DFT results

- monoclinic CoCuGeSi (Pm): MACE-MPA-0 (machine-learned potential) atomic volume 13 Å³ per atom
- orthorhombic CoPtNi (Imm2), -1% biaxial strain in the (001) plane: EAM (force field) strain-induced change in total energy 2.052 meV per atom, half-trace of the in-plane stress tensor (compression negative) -2.737 GPa
- rhombohedral CuFeC$_{2}$O$_{6}$ (R$\bar{3}$): r2SCAN+rVV10 net magnetization 0.5 μB per atom
- hexagonal LuGaO$_{3}$ (P6$_{3}$/mmc), +2.25% shear strain between [0001] and [11-20]: PBEsol directionally averaged hole effective mass (harmonic mean) 1.127 m0
- cubic K$_{2}$PbCuI$_{6}$ (Fm$\bar{3}$m): SevenNet-0 (machine-learned potential) lowest optical-branch frequency at the BZ center (negative for an imaginary mode) -29.21 cm⁻¹
- orthorhombic HfNb$_{2}$MoSi$_{4}$ (Pmmm), at 10 GPa: r²SCAN average DOS within approximately ±0.2 eV of the Fermi level 0.483 states/eV per atom
- 2H-tin disulfide: vdW-DF-cx (remark: without LO-TO splitting) ω$_{max}$(Γ) 328 cm⁻¹ [experiment: highest zone-centre phonon 339 cm⁻¹ (single crystal, room-temperature far-infrared reflectivity)]
- rhombohedral Sn$_{2}$CSi (R3m): PBE formation energy 0.6 eV atom⁻¹
- Ga4P2AsSb (Pmm2), -2% biaxial strain in the (100) plane: PBEsol calculated bandgap 0.4 eV
- tetragonal Ba$_{2}$SrTi$_{3}$O$_{9}$ (P4mm), -2.4% biaxial strain in the (001) plane: PBEsol directionally averaged hole effective mass (harmonic mean) 1.305 m0, strain-induced change in total energy 14.19 meV per atom, half-trace of the in-plane stress tensor (compression negative) -7.278 GPa
- orthorhombic Gd$_{3}$CeO$_{4}$ (Amm2): SevenNet-0 (machine-learned potential) lowest optical-branch frequency at the BZ center (negative for an imaginary mode) 55.97 cm⁻¹
- rhombohedral ordered Cs$_{0.5}$Na$_{0.5}$Cl (R$\bar{3}$m), +3% biaxial strain in the (0001) plane: PBE lowest optical-branch frequency at the BZ center (negative for an imaginary mode) 67.26 cm⁻¹, orientationally averaged electronic relative permittivity ε$_{r}$,∞ 2.468